Calculations on Ti4CN [I-4m2] with GGA-PBEsol yield an average DOS within approximately ±0.2 eV of the Fermi level of 0.523 states/eV per atom.
With r²SCAN, we obtain for a neutral Mg vacancy (site 1 of 2) in Mg2SnGeO6 [R3] (40-atom simulation cell, with respect to the elemental phases) (remark: doubtful: it includes the strain energy of another functional's geometry) a formation energy of 9.48 eV.
Calculations on the (100) surface of TaW5 [P2/m] (5.5 Å film) with optB88-vdW yield a work function φ of 4.38 eV.
Calculations on a substitutional Ir impurity at the Fe site in löllingite (FeAs2) (1 out of 8) with LDA (remark: doubtful: the moment doesn't fit the electron count, so bands are partly filled on this k-mesh) yield a net magnetic moment of the simulation cell (spin only) of 0.810 μ_B and a maximum site-projected spin moment of 0.327 μ_B.
With PET-OMat-S (machine-learned potential), we obtain for the (100) surface of CeNi2SiGe [I4mm] (8.2 Å film) a surface formation energy of 1.39 J/m2.
With SevenNet-l3i5 (machine-learned potential), we obtain for a substitutional As impurity at the Ge site (site 4 of 6) in Ge6Si [C2/m] (1 out of 36) a substitution energy of 0.22 eV.
Experiment gives WS2 (P63/mmc) a smallest direct gap of 1.97 eV (roughly, as the A exciton's energy, at an unstated temperature, by spectroscopic ellipsometry, on exfoliated multilayer flakes). With PBE0@PBE, we obtain for a sheet of 2H-WS2 [P63/mmc] (2 layers) a calculated smallest valence-to-conduction band gap at the same k-point of 3.014 eV.
With r²SCAN, we obtain for the (010) surface of Na3In2CoO6 [C2/m] (9.4 Å film) a surface formation energy of 1.51 J/m2.